{"formula": "ScAuGe", "sg": "#216", "case": "uniaxial strain ∥ [111]: +0.8%", "xc": "r²SCANh", "calculated energy gap [eV]": 0.66}
{"formula": "MgIrZn", "sg": "#74", "xc": "PET-OMat-S (machine-learned potential)", "remark": "without LO-TO splitting", "maximum zone-center phonon frequency (no LO-TO splitting) [cm⁻¹]": 318}
{"formula": "RuHCl6", "sg": "#12", "case": "under 2 GPa", "xc": "PBEsol", "magnetization M [μB per atom]": 0.00}
{"formula": "Nb3Mo3N4", "sg": "#99", "xc": "PBEsol", "average volume per atom [Å^3/atom]": 11.4}
{"formula": "In4AlN2As3", "sg": "#160", "xc": "r²SCAN", "lattice parameter along the a axis [angstrom]": 3.925, "lattice parameter c [angstrom]": 48.80, "mass per unit volume [g/cm^3]": 5.656, "mean NN distance [angstrom]": 2.281}
{"formula": "SnCd4Se2Te3", "sg": "#160", "xc": "HISS", "calculated energy gap [eV]": 0.00}
{"formula": "PbSbO2F", "sg": "#11", "xc": "r²SCAN+rVV10", "remark": "without LO-TO splitting", "maximum zone-center phonon frequency (no LO-TO splitting) [cm⁻¹]": 652}
{"formula": "ScAuAg", "sg": "#107", "xc": "OFR2", "near-Fermi-level density of states (DOS, window half-width ≈ 0.2 eV) [states/eV per atom]": 0.361, "avg. Fermi velocity vF [10⁵ m/s]": 5.534}
{"formula": "β-zinc molybdate", "case": "uniaxial strain ∥ [001]: +3%", "measured": "unstrained ZnMoO4 (P-1): volume 14.27 Å³/atom (diffraction)", "xc": "LDA", "average volume per atom [Å^3/atom]": 10.6}
{"formula": "BaScGeF", "sg": "#129", "case": "+2% (110) biaxial strain, out-of-plane dimension fixed", "xc": "WC", "strain energy [meV/atom]": 5.446, "avg. in-plane stress (+ = tension) [GPa]": 1.827}
{"formula": "ordered In0.6Al0.4As0.2Sb0.8", "sg": "#160", "case": "(10-10) plane strained biaxially by -1%", "xc": "SevenNet-0 (machine-learned potential)", "lowest optical phonon frequency at Γ (imaginary shown as negative) [cm⁻¹]": 25.61}
{"formula": "LaFeGe3", "sg": "#107", "case": "(001) plane strained biaxially by -0.75%", "measured": "unstrained LaFeGe3 (I4mm): volume 19.01 Å³/atom (295 K, diffraction)", "xc": "PBEsol", "average volume per atom [Å^3/atom]": 18.1}